Task: estimate the PBE result for Y2SSe2 (P-6m2).
Answer: volume 29.9 Å³/atom

Task: estimate the r2SCAN result for ordered K0.75Li0.25 (Fm-3m).
Answer: volume 59.2 Å³/atom

Q: What does r2SCAN+D3(BJ) give for BiSbSeTe2 (P21/m)?
A: The volume is 32.0 Å³/atom.

Q: What does MACE-MPA-0+D3(BJ) (machine-learned potential) give for LaLuO3 (P3m1)?
A: The volume is 14.3 Å³/atom.

Task: estimate the r2SCAN result for HfZrTi6N8 (Amm2).
Answer: volume 10.2 Å³/atom

Q: What does PBEsol give for lutetium tantalate (Cmmm)?
A: The volume is 12.8 Å³/atom.
In experiments on LuTaO4 (P2/c), the volume is 11.92 Å³/atom (diffraction).

Task: estimate the SevenNet-0 (machine-learned potential) result for ordered Sc0.5Ga0.25Al0.25N (P3m1).
Answer: volume 12.9 Å³/atom

Q: What does PBE give for ordered Ga0.6Al0.4P (R3m)?
A: The volume is 20.9 Å³/atom.

Q: What does PBE give for YMn6SnSi3Ge2 (P-6m2)?
A: The volume is 14.5 Å³/atom.

Q: What does r2SCAN give for Ga5P2As3 (Imm2)?
A: The volume is 21.7 Å³/atom.

Q: What does PBE give for FeSb2 (Pnnm)?
A: The volume is 20.6 Å³/atom.
When it is measured, the volume is 20.32 Å³/atom (diffraction).

Q: What does PBE give for ZrVTeS7 (P1)?
A: The volume is 20.3 Å³/atom.

Q: What does PBE give for PtNi2 (Immm)?
A: The volume is 12.6 Å³/atom.

Q: What does PET-OMAD-S (machine-learned potential) give for defect stannite HgIn2Te4?
A: The volume is 34.1 Å³/atom.
Experimentally, HgIn2Te4 (I-4) has a volume of 33.81 Å³/atom (diffraction).

Task: estimate the r2SCAN result for Cs3AgO (P63/mmc).
Answer: volume 40.8 Å³/atom

Task: estimate the PET-OMAD-S+D3(BJ) (machine-learned potential) result for ordered KBr0.5I0.5 (P4/mmm).
Answer: volume 31.6 Å³/atom

Q: What does SevenNet-0+D3(BJ) (machine-learned potential) give for ordered Li2Si0.5Ge1.5O5 (P1)?
A: The volume is 12.3 Å³/atom.

Q: What does SevenNet-l3i5+D3(BJ) (machine-learned potential) give for MgZnSe2 (R3m)?
A: The volume is 24.3 Å³/atom.

Task: estimate the PBE+D3(BJ) result for Bi4O4Cl3Br (Amm2).
Answer: volume 19.2 Å³/atom

Q: What does PET-OMAD-S (machine-learned potential) give for IrRh (Pmmm)?
A: The volume is 13.8 Å³/atom.

Task: estimate the PBE result for ordered Si0.5Ge0.5O2 (P21/c).
Answer: volume 8.9 Å³/atom

Task: estimate the PBEsol result for tetragonal WO3 (P4/ncc).
Answer: volume 13.6 Å³/atom
Measurements on WO3 (P4/ncc) find a volume of 13.74 Å³/atom (diffraction).

Q: What does SevenNet-l3i5 (machine-learned potential) give for ordered Sn0.25Si0.75 (Pmn21)?
A: The volume is 23.9 Å³/atom.

Q: What does r2SCAN give for wurtzite copper(I) chloride (P63mc)?
A: The volume is 19.2 Å³/atom.
In the lab, CuCl (P63mc) shows a volume of 21.25 Å³/atom (diffraction).